With DFT-LDA, we obtain for a neutral tungsten vacancy (site 1 of 4) in W4S7Se in P3m1 (48-atom cell, μi = μi(pure element)) (remark: doubtful: it includes the strain energy of another functional's geometry) an E_f of 6.6 eV.
With PBE+D3(BJ), we obtain for a two-dimensional crystal of TiHf3S8 in P2/m (1 monolayer) an energy of cleavage of 0.4 J/m2.
With PET-OMat-S (machine-learned potential), we obtain for Ga3In3S2Se4 in Cm (remark: doubtful: it includes the strain energy of another functional's geometry) a formation energy from the elements of -0.5 eV per atom.
With PET-MAD-S 1.6 (machine-learned potential), we obtain for Au3Na2KSb2 in R3m a volume per atom of 28 Å^3/atom.
With HSE, we obtain for SnSi3 in P3m1 a theoretical widest band gap in the vicinity of the Fermi level of 0.651 eV and a theoretical occupied-unoccupied gap of 0.651 eV.
Calculations on the (10-10) face of Re2C in P63/mmc (9.9 Å slab) with GGA-PBE yield a DOS within ~0.2 eV of EF of 0.497 states/eV per atom.
With GGA-PBE, we obtain for the (110) face of SnFeRu2 in Fm-3m (4.3 Å slab) (remark: doubtful: it includes the strain energy of another functional's geometry) a surface energy σ of 1.7 J/m2.
With r²SCAN, we obtain for Ni8Hf2As3P in Amm2 a mean interatomic distance between phosphorus and its 6 nearest neighbouring atoms of 2.248 Å.
With r²SCAN, we obtain for neutral interstitial cadmium in Zn2CdO3 in Cmc21 (24-atom cell, μi = μi(pure element)) an E_f of 3.4 eV.
In the lab, InN (P63mc) shows a density of 6.81 g/cm³ (298 K). With GGA-PBEsol, we obtain for rock-salt InN in Fm-3m a lattice parameter a of 4.641 Å, a density ρ of 8.560 g cm⁻³, an average nearest-neighbor distance of 2.320 Å and a mean interatomic distance between nitrogen and its 6 nearest neighbouring atoms of 2.320 Å.
With GGA-PBEsol, we obtain for the (010) face of PdPtGe2 in Pmc21 (12.3 Å slab) a DOS within ~0.2 eV of EF of 0.479 states/eV per atom.
Experimentally, GeSe (orthorhombic (GeS-type, Pnma)) has an ionisation energy of 5.47 eV (photoemission). Calculations on a two-dimensional crystal of alpha-GeSe (2 monolayers) with GGA-PBE yield an ionization potential (IP) of 4.5 eV.